First-principles data

Within r²SCAN+rVV10, RbLiMnTe2 (I-4m2, tetragonal) is found to have a V/N of 30.1 Å^3/atom.

V2O3F3 (P1, triclinic) was studied in r²SCAN+U, where its V/N equals 12.3 Å^3/atom.

Within DFT-r2SCAN, CaNi3ZnC (P6/mmm, hexagonal) is found to have a V/N of 12.6 Å^3/atom.

Within r²SCAN+rVV10, Ge3TeSe2 (Cmc21, orthorhombic) is found to have a V/N of 30.7 Å^3/atom.

La2CuPtO6 (P21/c, monoclinic) was studied in r²SCAN+U, where its V/N equals 12.6 Å^3/atom.

Within DFT-r2SCAN, Sc2Cu2P3 (C2/m, monoclinic) is found to have a V/N of 15.9 Å^3/atom.

Ba3Nb2O7 (Cmmm, orthorhombic) was studied in r²SCAN+rVV10, where its V/N equals 15.1 Å^3/atom.

Y2CoIrZn (Imm2, orthorhombic) was studied in DFT-r2SCAN, where its V/N equals 19.3 Å^3/atom.

MgNi15Al4 (P4/mmm) was studied in DFT-r2SCAN, where its V/N equals 11.1 Å^3/atom.

Mg3Pd13 (Amm2) was studied in DFT-r2SCAN, where its V/N equals 15.1 Å^3/atom.

Ca3TeSe2 (Immm, orthorhombic) was studied in r²SCAN+rVV10, where its V/N equals 27.8 Å^3/atom.

ErMn12 (I-4m2, tetragonal) was studied in DFT-r2SCAN, where its V/N equals 15.8 Å^3/atom. In the lab, ErMn12 (I4/mmm) shows a volume of 13.30 Å³/atom (diffraction).

Within DFT-r2SCAN, Hf2NiRh (P21/m) is found to have a V/N of 16.9 Å^3/atom.

Within DFT-r2SCAN, NiCu5Au6 (Immm, orthorhombic) is found to have a V/N of 14.4 Å^3/atom.

Within DFT-r2SCAN, CaAgCu2F8 (I-4, tetragonal) is found to have a V/N of 12.7 Å^3/atom.

Ta9W (P21/m) was studied in DFT-r2SCAN, where its V/N equals 17.8 Å^3/atom.

Within DFT-r2SCAN, Co3NiPt12 (P4/mmm, tetragonal) is found to have a V/N of 14.4 Å^3/atom.

Within r²SCAN+rVV10, C7H5BrN2 (P21/c) is found to have a V/N of 10.8 Å^3/atom.

Within DFT-r2SCAN, K2Ag (P6/mmm, hexagonal) is found to have a V/N of 37.9 Å^3/atom.

FeRh5Al4 (P4/mmm, tetragonal) was studied in DFT-r2SCAN, where its V/N equals 13.2 Å^3/atom.

C10H14MgN4O8 (P-1) was studied in r²SCAN+rVV10, where its V/N equals 9.0 Å^3/atom. In the lab, it shows a volume of 9.69 Å³/atom (293 K, diffraction).

Within DFT-r2SCAN, Ta2Ru5Ge (Pbam, orthorhombic) is found to have a V/N of 14.5 Å^3/atom.

Within DFT-r2SCAN, Cu8GaAl2 (C2/m, monoclinic) is found to have a V/N of 12.2 Å^3/atom.

Rh2MoGa (P4/mmm, tetragonal) was studied in DFT-r2SCAN, where its V/N equals 14.0 Å^3/atom.